First-principles data

PET-OMAD-S (machine-learned potential) predicts that tetragonal zirconium molybdenum nitride (ZrMoN2) (P4/mmm) has an arithmetic mean of the Voigt and Reuss shear moduli of 127.0 GPa, a VRH-averaged elastic modulus E of 332.0 GPa, an elastic constant C11 of 448.0 GPa, an elastic constant C12 of 283.3 GPa, an elastic constant C13 of 126.6 GPa and an elastic constant C33 of 619.3 GPa.

r2SCAN+rVV10 predicts that an atomically thin sheet of Hf3SnSe2S6 has an electron affinity χ of 6.26 eV.

PET-OMat-S (machine-learned potential) gives monoclinic magnesium yttrium vanadium oxide (Mg2YVO6) (Cc) a volume per atom of 12.8 Å³ per atom.

PET-MAD-S 1.6 (machine-learned potential) predicts that corundum-type In2O3 has a volume per atom of 12.7 Å³ per atom. When it is measured, the volume is 12.61 Å³/atom (diffraction).

PBE gives VTaO4 (Cmmm) a volume per atom of 11.3 Å³ per atom.

PBEsol predicts that monoclinic ordered NiGe0.5Si0.5 (P21/m) (with the lattice vectors of Pt2GeSi) has an average nearest-neighbor distance of 2.401 Å and an average distance from the Ni site to its 10 nearest neighbors of 2.707 Å.

PBE predicts that Bi (Im-3m) (at 0.5 GPa) has an a of 3.967 Å, a D_calc of 11.12 g cm⁻³, an average nearest-neighbor distance of 3.436 Å and an average distance from the Bi site to its 8 nearest neighbors of 3.436 Å. In experiments on Bi (phase not stated) at ambient pressure, the density is 9.8 g/cm³ (solid phase).

LDA gives orthorhombic MnFe2Pt intermetallic (Pmm2) (uniaxially strained by +1.5% along [010]) a net magnetic moment μ of 2.26 Bohr magnetons per atom.

LDA predicts that orthorhombic gold gallium antimonide (Au6GaSb) (Pmm2) (remark: doubtful: it includes the strain energy of another functional's geometry) has a formation energy per atom of -0.01 eV atom⁻¹.

PBEsol gives rhombohedral hafnium nitride (Hf3N2) (R3m) (+0.75% (0001) biaxial strain) a mean density of states in a window of roughly ±0.2 eV centred on EF of 0.620 states/eV per atom, an elastic strain energy of 1.948 meV/atom and an average of the two in-plane principal stresses (tension taken as positive) of 2.842 GPa.

PBEsol gives orthorhombic AlSi2O6 (C222) (-3% (001) biaxial strain) a volume per atom of 14.8 Å³ per atom.

PBEsol predicts that trigonal MgGeNBi (P3m1) has a mean density of states in a window of roughly ±0.2 eV centred on EF of 0.225 states/eV per atom, a mean carrier speed at the Fermi energy of 5.035 10⁵ m/s, an elastic constant C11 of 64.15 GPa, an elastic constant C12 of 14.05 GPa, an elastic constant C13 of 35.44 GPa and an elastic constant C33 of 65.30 GPa.